Simulation summary

stannite Cu2MnSnS4 [I-42m], Ni substituting for Cu, 1 in 8 by GGA-PBEsol → lattice constant a 5.401 Å, unit cell dimension c 10.63 Å, average distance from the dopant site to its 4 nearest neighbors 2.195 Å, volumetric strain based on volume per atom -0.955 %
trigonal Bi2NiPd [P-3m1, #164] by GGA-PBE → lattice constant a 4.247 Å, unit cell dimension c 5.515 Å, mass density 11.24 g/cm³, avg. NN distance rNN 2.760 Å, separation of the closest pair of atoms 2.757 Å
tetragonal NiAl (nickel monoaluminide) [P4/mmm, #123], copper replacing nickel, biaxial ε∥ = -1% on (001), doping level 1/16 by GGA-PBE → lattice constant a 2.864 Å, unit cell dimension c 2.946 Å, average distance from the dopant site to its 8 nearest neighbors 2.534 Å, volumetric strain based on volume per atom 0.420 %
monoclinic SnSi4C3Ge2 [Cm, #8], boron replacing carbon (site 1 of 3), doped with 16.7% boron by GGA-PBE → lattice constant a 12.95 Å, b-axis lattice constant 3.206 Å, unit cell dimension c 9.412 Å, average distance from the dopant site to its 3 nearest neighbors 1.964 Å, volumetric strain based on volume per atom 2.100 %
PbSb2O6-type strontium metaantimonate [P-31m, #162] by GGA-PBEsol → lattice constant a 5.300 Å, unit cell dimension c 5.370 Å [lab value: a = 5.272, c = 5.366 Å]
Ir2Pb2O7 [Fd-3m] by GGA-PBEsol → lattice constant a 10.27 Å
trigonal Hg2SSe [P3m1, #156], (0001) biaxial strain, ε∥ = -0.75% by GGA-PBE → lattice constant a 4.303 Å, unit cell dimension c 7.139 Å
tetragonal GaBP2 [P-4m2, #115] by GGA-PBE → lattice constant a 3.510 Å, unit cell dimension c 10.33 Å, mass density 3.720 g/cm³, avg. NN distance rNN 2.149 Å, separation of the closest pair of atoms 2.059 Å
monoclinic V3Ta3B4 [P2/m, #10], nitrogen replacing boron (site 1 of 2), doped with 12.5% nitrogen by r²SCAN → lattice constant a 5.942 Å, b-axis lattice constant 3.154 Å, unit cell dimension c 5.962 Å, mean dopant–nearest-neighbour distance 2.167 Å, volumetric strain based on volume per atom -0.943 %
trigonal As2SbTe3 [P3m1, #156] by GGA-PBE → lattice constant a 4.158 Å, unit cell dimension c 23.48 Å
orthorhombic Ti3HfN2 [Amm2, #38] by r²SCAN → lattice constant a 3.088 Å, b-axis lattice constant 7.008 Å, unit cell dimension c 7.252 Å, mass density 7.410 g/cm³, avg. NN distance rNN 2.104 Å, separation of the closest pair of atoms 2.083 Å
orthorhombic WTaCN [Pmm2, #25] by r²SCAN → lattice constant a 2.861 Å, b-axis lattice constant 2.947 Å, unit cell dimension c 5.079 Å
tetragonal GaScAlN3 [I4mm, #107] by GGA-PBEsol → lattice constant a 3.048 Å, unit cell dimension c 12.62 Å
rhombohedral ZrHfCN [R3m, #160], selenium replacing nitrogen, 1 out of 7 by GGA-PBEsol → lattice constant a 3.282 Å, unit cell dimension c 16.18 Å, average distance from the dopant site to its 6 nearest neighbors 2.520 Å, volumetric strain based on volume per atom 4.505 %
monoclinic BiSbSeTe2 [Pm, #6] by r²SCAN+D3(BJ) → lattice constant a 7.366 Å, b-axis lattice constant 4.259 Å, unit cell dimension c 10.49 Å, conventional unit-cell parameter β 102.7 degrees
TiNbO4 [P21/c] by GGA-PBE → lattice constant a 5.631 Å, b-axis lattice constant 4.769 Å, unit cell dimension c 5.650 Å, mass density 4.968 g/cm³, avg. NN distance rNN 2.004 Å, conventional unit-cell parameter β 115.6 degrees
LuVS4 [I41/amd], Hf substituting for V, 1 in 6 by GGA-PBEsol → lattice constant a 8.737 Å, unit cell dimension c 7.192 Å, average distance from the dopant site to its 4 nearest neighbors 2.315 Å, volumetric strain based on volume per atom 2.190 %
trigonal BiSnCuAu [P3m1, #156] by GGA-PBE → lattice constant a 4.441 Å, unit cell dimension c 5.384 Å, mass density 10.62 g/cm³, avg. NN distance rNN 2.739 Å, separation of the closest pair of atoms 2.633 Å
rhombohedral AlInZnO4 [R3m, #160] by GGA-PBE → lattice constant a 3.292 Å, unit cell dimension c 25.92 Å
trigonal Ga4Te3S [P3m1, #156] by PBE+D3(BJ) → lattice constant a 3.976 Å, unit cell dimension c 16.36 Å
cubic Sn3SiGe4 [P-43m, #215], aluminum replacing silicon, 1 out of 4 by GGA-PBEsol → lattice constant a 5.980 Å, average distance from the dopant site to its 4 nearest neighbors 2.506 Å, volumetric strain based on volume per atom 0.543 %
Zr4Co7Si6 [Im-3m], W substituting for Zr, 1 in 8 by r²SCAN → lattice constant a 7.662 Å, average distance from the dopant site to its 12 nearest neighbors 2.692 Å, volumetric strain based on volume per atom -1.210 %
InSe (indium monoselenide), 2D form by r²SCAN → lattice constant a 4.036 Å, thickness d from the bottommost to the topmost atom 5.323 Å
tetragonal Cu2TiZr [P4/mmm, #123] by GGA-PBE → lattice constant a 3.132 Å, unit cell dimension c 6.506 Å, mass density 6.925 g/cm³, avg. NN distance rNN 2.688 Å, separation of the closest pair of atoms 2.622 Å
WC-type tantalum mononitride by r²SCAN → lattice constant a 2.936 Å, unit cell dimension c 2.885 Å [lab value: a = 2.94, c = 2.89 Å (single crystal, single-crystal XRD)]
monoclinic MoW2Ge2Si4 [Cm, #8] by GGA-PBEsol → lattice constant a 8.563 Å, b-axis lattice constant 3.231 Å, unit cell dimension c 9.725 Å
tetragonal Al2Ru [P4/mmm, #123], gallium replacing aluminum, 1 out of 16 by GGA-PBEsol → lattice constant a 4.181 Å, unit cell dimension c 2.839 Å, average distance from the dopant site to its 10 nearest neighbors 2.762 Å, volumetric strain based on volume per atom -0.012 %
trigonal In2NP [P3m1, #156] by GGA-PBE → lattice constant a 3.879 Å, unit cell dimension c 6.441 Å, mass density 5.432 g/cm³, avg. NN distance rNN 2.296 Å, avg. NN distance (In) 2.254 Å
monoclinic SnGe3Si2N8 [Pm, #6], oxygen replacing nitrogen (site 7 of 8), 1 out of 16 by r²SCAN → lattice constant a 8.026 Å, b-axis lattice constant 3.082 Å, unit cell dimension c 8.109 Å, average distance from the dopant site to its 3 nearest neighbors 1.917 Å, volumetric strain based on volume per atom 1.766 %
monoclinic La2O3 (lanthanum(III) oxide) [C2/m, #12], nitrogen replacing oxygen (4-fold site), biaxial ε∥ = -2.4% on (10-10), doping level 1/24 by LDA → lattice constant a 6.936 Å, b-axis lattice constant 3.792 Å, unit cell dimension c 5.804 Å, average distance from the dopant site to its 4 nearest neighbors 2.388 Å, volumetric strain based on volume per atom 0.274 %
tetragonal In2NSb [P-4m2, #115] by GGA-PBEsol → lattice constant a 3.818 Å, unit cell dimension c 6.486 Å
Mo3Re [P4/mmm] by r²SCAN → lattice constant a 4.441 Å, unit cell dimension c 3.136 Å